First-principles data

[optB88-vdW] YTiN2 (space group R-3m), on the lattice of YHfN2: electronic density of states near the Fermi level (within about 0.2 eV) = 0.407 states/eV per atom, average Fermi velocity = 4.772 10⁵ m/s
[r²SCAN+D3(BJ)] GeSi5C6 (space group P3m1, #156), at the lattice parameters of SnSi5C6: calculated electronic band gap = 2.1 eV
[r2SCAN] NaCl-type barium selenide: volume = 37 Å³/atom [measured: volume = 35.94 Å³/atom (diffraction)]
[r2SCAN] Pd2CuAl (space group I4/mmm, #139): lowest optical phonon frequency at Γ (imaginary shown as negative) = 119.4 cm⁻¹
[r2SCAN] ScSb2Se2S2Br (space group C2/m): formation energy from the elements = -1.0 eV/atom
[PET-OMat-S (machine-learned potential)] zinc silicate-III (space group Pnma, #62), ε_biax = -1% in the (010) plane: strain energy = 1.100 meV/atom, half-trace of the in-plane stress tensor (compression negative) = -1.309 GPa
[N12] Mg2HgZnTe4 (space group Pmm2, #25): volume = 32 Å³/atom
[optB88-vdW] tungstenite (tungsten disulfide) (space group P63/mmc, #194), uniaxial [1-100] strain of -1%: calculated electronic band gap = 1.0 eV [measured: unstrained WS2 (P63/mmc): band gap = 1.4 eV (indirect, bulk)]
[r2SCAN] WTiSi2C4 (space group P3m1): volume = 12 Å³/atom
[PBEsol] CsBe2Cl5 (space group C2, #5) (remark: doubtful): harmonic average of the effective mass of holes over crystal directions = 1.982 m0
[PET-OMAD-S (machine-learned potential)] HfZr3Au2 (space group P4mm, #99): formation energy from the elements = -0.4 eV/atom
[LDA] boron phosphide (space group P-6m2, #187), uniaxial [1-100] strain of -1%: volume = 15 Å³/atom [measured: unstrained BP (F-43m): volume = 11.77 Å³/atom (diffraction)]
[HISS] Ba2N2Br (space group C2/c), -0.8% uniaxial strain along [100]: volume = 25 Å³/atom
[r2SCAN] HfPd6Zn (space group P4/mmm, #123), ε_biax = -0.75% in the (001) plane: a = 3.915 Å, lattice parameter c = 7.899 Å, mass density = 12.10 g/cc, mean NN distance = 2.763 Å, minimum first-shell distance around Hf = 2.768 Å, largest Hf–ligand distance in the first coordination shell = 2.800 Å
[r²SCAN+D3(BJ)-ATM] Ba3SrGe2Te8 (space group Pm): harmonic average of the effective mass of holes over crystal directions = 0.372 m0
[r2SCAN] Zr3Bi2 (space group R-3m, #166): electronic density of states near the Fermi level (within about 0.2 eV) = 0.781 states/eV per atom
[PBEsol] Zn2Si (space group R-3m, #166): formation energy from the elements = 0.2 eV/atom
[r2SCAN] YScRuAg (space group P4mm): formation energy from the elements = -0.5 eV/atom
[OFR2] Pd6GeSi2 (space group P-62m, #189): electronic density of states near the Fermi level (within about 0.2 eV) = 0.200 states/eV per atom
[r2SCAN] In2GaNAs2 (space group I-4m2): lowest optical phonon frequency at Γ (imaginary shown as negative) = 59.47 cm⁻¹
[SevenNet-l3i5 (machine-learned potential)] WRu4Al3 (space group I4/mmm, #139): volume = 14 Å³/atom
[PBEsol] BaSbAsO6 (space group P312, #149): bulk elastic modulus = 103 GPa
[mBEEF] NaPd2H (space group Fd-3m, #227): volume = 16 Å³/atom
[optB88-vdW] HfMo3C2N2 (space group P-3m1), on the lattice of NbMo3C2N2: electronic density of states near the Fermi level (within about 0.2 eV) = 0.237 states/eV per atom